SrZnO2 [R-3m], +2% biaxial strain in the (10-10) plane, other dimensions held / PBEsol / static permittivity 8
Sr4SeTe3 [Cmmm] / HISS+SOC / computed band gap 2.5 eV
chalcopyrite CuGaS2 / GLLB-SC / computed band gap 2.2 eV [measured: band gap 2.43 eV (chalcopyrite)]
AgAlTe2 [Pmn21], (100) biaxial strain, ε = +1.6% / PBEsol / lowest optical phonon at the zone centre (negative if imaginary) 24.42 cm⁻¹
HfPtSi [F-43m] / r2SCAN / lattice constant a 6.063 Å / density 11.97 g/cm³ / mean distance to the nearest neighbour 2.625 Å / shortest distance from Pt to another atom 2.625 Å
CdY2Ag [P4/mmm], (001) biaxial strain, ε = -1.2% / HISS (remark: without LO-TO splitting) / top optical phonon 156 cm⁻¹
AuCu2In [P4/mmm] / LDA / lowest optical phonon at the zone centre (negative if imaginary) 75.84 cm⁻¹
VTiCN [R3m], 5 GPa / r2SCAN / lowest optical phonon at the zone centre (negative if imaginary) 195.8 cm⁻¹
Rb2ZrCl2I4 [C2/m] / PET-OMat-S (machine-learned potential) / volume 42 Å³ per atom
RbCs2NbO4 [I-42m] / PBEsol / density 4.090 g/cm³ / mean distance to the nearest neighbour 2.237 Å / lattice constant a 5.905 Å / lattice constant c 11.84 Å / mean distance from the Cs site to its 4 nearest neighbours 2.872 Å
ordered In0.25Ga0.75P0.25Sb0.75 [P3m1], -1% [1-100] uniaxial strain / r2SCAN / volume 28 Å³ per atom
Ta2PtGa3 [R-3m], constrained to the Ta2PtCu3 lattice / HSE06 (remark: without LO-TO splitting) / top optical phonon 405 cm⁻¹
K2NaRhH6 [P-3m1] / r2SCAN / mean electronic relative permittivity 2.674 / long-wavelength refractive index (mean over directions) 1.635 / birefringence (extraordinary less ordinary index) -0.029
3R-AgInO2, +2% [11-20] uniaxial strain / r2SCAN / energy relative to the unstrained cell 2.427 meV/atom / uniaxial stress, positive in tension 2.668 GPa
BaLaZn2Si2 [P-3m1] / r2SCAN / resistivity from phonons at 300 K (in the basal plane) 65.83 μΩ cm / resistivity from phonons at 300 K (along c) 334.9 μΩ cm / electron-phonon coupling constant λ 0.401 / electrons' mean free path at 300 K 3.196 nm
BaCrF6 [R-3m], (0001) biaxial strain, ε = +1% / r2SCAN (remark: doubtful: the run may have ended in a false, metastable or unconverged electronic or spin state) / density of states within about 0.2 eV of the Fermi level 0.641 states/eV per atom / spin polarisation near the Fermi level 100 %
Ti3Ir2NiAl3 [P-62m] / WC / density of states within about 0.2 eV of the Fermi level 0.375 states/eV per atom
Li8Al [I4/mmm] / PBEsol+D3(BJ) / computed band gap 0.0 eV
GaBNAs [P-6m2], at 0.5 GPa / OFR2 / computed band gap 0.3 eV
MoSbBi [I4/mmm], (001) biaxial strain, ε = +1.5% / HISS (remark: doubtful) / density of states within about 0.2 eV of the Fermi level 0.432 states/eV per atom
ordered InP0.25As0.75 [Amm2] / PBEsol / volume 27 Å³ per atom
LaPdSi [P63/mmc] / PET-MAD-S 1.6 (machine-learned potential) / volume 22 Å³ per atom
Mo4Rh [R-3m] / PBEsol / density of states within about 0.2 eV of the Fermi level 1.051 states/eV per atom / shear modulus (Hill average) 98.82 GPa / Young's modulus (Hill average) 264.4 GPa / elastic constant C11 411.1 GPa / elastic constant C12 241.2 GPa / elastic constant C13 170.4 GPa
Ta2WVC2 [Pm] / PET-OMat-S (machine-learned potential) / lowest optical phonon at the zone centre (negative if imaginary) 127.2 cm⁻¹